Calculated properties

formula  space group  system  method  remark  result  experiment
MgCd2Sc6Al3  C2/m  at the lattice parameters of MgCd2Sc6In3  DFT (PBEsol)  -  elastic Debye temperature 351.9 K  -
C2HCl5  Pnma  -  r2SCAN+D3(BJ)  -  longest distance from Cl to its first shell of neighbours 1.777 Å  -
SmSF  P4/nmm  at 4 GPa  HSE06 hybrid DFT  doubtful  theoretical band gap 1.14 eV  SmSF (P4/nmm) at ambient pressure: band gap = 2.53 eV (optical absorption edge)
IrCuZn6  Pmm2  -  HISS  -  theoretical band gap 0.00 eV  -
WPt3  P4/mmm  -  DFT-LDA  doubtful: it includes the strain energy of another functional's geometry  energy of formation -0.25 eV per atom  -
GeC (germanium carbide)  P63/mmc  -  DFT-LDA  without LO-TO splitting  top optical phonon 892 cm⁻¹  -
NaGaTe2  P-4m2  (001) in-plane biaxial strain of +1%, no out-of-plane cell relaxation  PBE0  -  theoretical smallest direct gap 1.796 eV; median energy of the optical transitions 5.876 eV  -
ordered Si0.5Sn0.5  P-3m1  uniaxial [11-20] strain of +2%  HSE06 hybrid DFT  doubtful  theoretical smallest direct gap 0.678 eV  -
TaMoCo5Ni  P4/mmm  -  DFT-LDA  -  density of states within about 0.2 eV of the Fermi level 0.853 states/eV per atom; largest spin moment on one atom 0.000 μB  -
URhSi5  P4/mmm  -  PET-OMat-S (machine-learned potential)  without LO-TO splitting  top optical phonon 332 cm⁻¹  -
CuAu2Sb  Pmmm  -  DFT (PBEsol)  -  theoretical band gap 0.00 eV  -
Cs2CrF5  P4/mmm  at the lattice parameters of Cs2MoF5  PBEsol+DMFT  -  largest lasting moment of a d shell in the paramagnet 2.933 μB; largest instantaneous moment of a d shell 3.013 μB  -